{"formula": "MnNbSbO6", "sg": "#113", "xc": "r2SCAN+U", "minimum of the donor d character at the valence band edge and the acceptor d character at the conduction band edge [%]": 22}
{"formula": "PdO2", "sg": "#164", "xc": "r2SCAN", "magnetic moment [Bohr magnetons per atom]": 0.00}
{"formula": "Ba2ScUO6", "sg": "Fm-3m", "xc": "r2SCAN+U", "shear modulus [GPa]": 75, "elastic modulus [GPa]": 191}
{"formula": "BeScSiO4(OH)", "sg": "P21/c", "xc": "DD-r2SCANH", "DD-r²SCANH Eg(min. direct) − Eg(fundamental) [eV]": 0.04}
{"formula": "KGd3S5", "sg": "#12", "xc": "PBE", "D_calc [g/cc]": 4.39, "E_compound − E_competing phases [meV per atom]": 28, "cohesive energy of the solid [eV per atom]": 5.01}
{"formula": "Cs5Co2O7", "sg": "#14", "xc": "r2SCAN+U", "D_calc [g/cc]": 4.35, "E_compound − E_competing phases [meV per atom]": 79, "DOS at EF [per eV per atom]": 0.72}
{"formula": "NaPd3B", "sg": "#191", "xc": "r2SCAN", "magnetic moment [Bohr magnetons per atom]": 0.00}
{"formula": "AlN", "observed": "band gap = 6.2 eV (2H, 300 K)", "xc": "PBE", "calculated energy band gap [eV]": 4.03}
{"formula": "MgBeSiC2", "sg": "#10", "xc": "HSEsol", "calculated energy band gap [eV]": 2.42}
{"formula": "CsWF7", "sg": "#160", "xc": "PBE", "D_calc [g/cc]": 2.37, "E_compound − E_competing phases [meV per atom]": 36, "cohesive energy of the solid [eV per atom]": 4.68}
{"formula": "Li2Cu2ThS4", "sg": "#166", "xc": "HSE06", "calculated Eg^dir [eV]": 1.57}
{"formula": "Pu2Pt3Au", "sg": "R-3m", "xc": "PBE", "formation energy from the elements [eV per atom]": -0.72}
{"formula": "Zr2FeNiSi2", "sg": "#189", "xc": "r2SCAN", "shear modulus [GPa]": 75, "elastic modulus [GPa]": 193}
{"formula": "Fr5Co2O7", "sg": "Fmm2", "xc": "r2SCAN+U", "maximum atomic magnetic moment μ_max [μ_B]": 2.84, "magnetisation μ0M [T]": 0.00, "energy gain of the FM state over the most stable alternative spin configuration [meV per magnetic atom]": -243}
{"formula": "Ba2BiNbN2", "sg": "#11", "xc": "r2SCAN+rVV10", "formation energy from the elements [eV per atom]": -1.13}
{"formula": "Sc4IrPt6Ga6", "sg": "#229", "xc": "r2SCAN", "magnetic moment [Bohr magnetons per atom]": 0.00}
{"formula": "NaVMoCl6", "sg": "#146", "xc": "r2SCAN+U", "formation energy from the elements [eV per atom]": -1.51}
{"formula": "BeB2C2", "sg": "#44", "xc": "HSE06", "calculated energy band gap [eV]": 1.61}
{"formula": "ZrTaOs2Si2", "sg": "#31", "xc": "r2SCAN", "calculated energy band gap [eV]": 0.00}
{"formula": "BiCdO2Cl", "sg": "#38", "xc": "r2SCAN+rVV10", "formation energy from the elements [eV per atom]": -1.41}
{"formula": "LaPtAu", "sg": "#46", "xc": "r2SCAN+rVV10", "D_calc [g/cc]": 13.05, "cohesive energy of the solid [eV per atom]": 5.67, "DOS at EF [per eV per atom]": 0.554}
{"formula": "TiNi2B2C", "sg": "I4/mmm", "xc": "r2SCAN", "magnetic moment [Bohr magnetons per atom]": 0.09}
{"formula": "Ni4B3N3", "sg": "#156", "xc": "r2SCAN", "mean atomic volume [Å³/atom]": 7.9}
{"formula": "PtF4", "sg": "#43", "observed": "formation enthalpy = -681.2 kJ/mol (at 298 K, by solution calorimetry)", "xc": "r2SCAN+rVV10", "formation energy from the elements [eV per atom]": -1.46}
{"formula": "Co2I3Cl", "sg": "#5", "xc": "HSE06", "maximum atomic magnetic moment μ_max [μ_B]": 2.56, "magnetisation μ0M [T]": 0.00, "energy gain of the FM state over the most stable alternative spin configuration [meV per magnetic atom]": -27}
{"formula": "NbN", "sg": "#189", "observed": "NbN (phase not stated): formation enthalpy = -56.2 kcal/mol (298 K)", "xc": "r2SCAN", "formation energy from the elements [eV per atom]": -1.34}
{"formula": "(H3O)UO2(PO4)", "sg": "#4", "xc": "r2SCAN+rVV10", "mean atomic volume [Å³/atom]": 12.7}
{"formula": "Sr2FeAs2", "sg": "#72", "xc": "r2SCAN+rVV10", "maximum atomic magnetic moment μ_max [μ_B]": 3.18, "magnetisation μ0M [T]": 0.00, "energy gain of the FM state over the most stable alternative spin configuration [meV per magnetic atom]": -15.1}
{"formula": "BaCeW2N6", "sg": "Amm2", "xc": "r2SCAN", "magnetic moment [Bohr magnetons per atom]": 0.00}
{"formula": "Y4InN5", "sg": "#166", "xc": "HSE06", "calculated Eg^dir [eV]": 2.16}
{"formula": "YNiPb", "sg": "#62", "xc": "r2SCAN", "compression modulus [GPa]": 91}
{"formula": "defect chalcopyrite CdAl2S4", "sg": "#82", "observed": "band gap = 3.82 eV (single crystal, 295 K, transmittance and reflectance)", "xc": "r2SCANh", "calculated energy band gap [eV]": 4.02}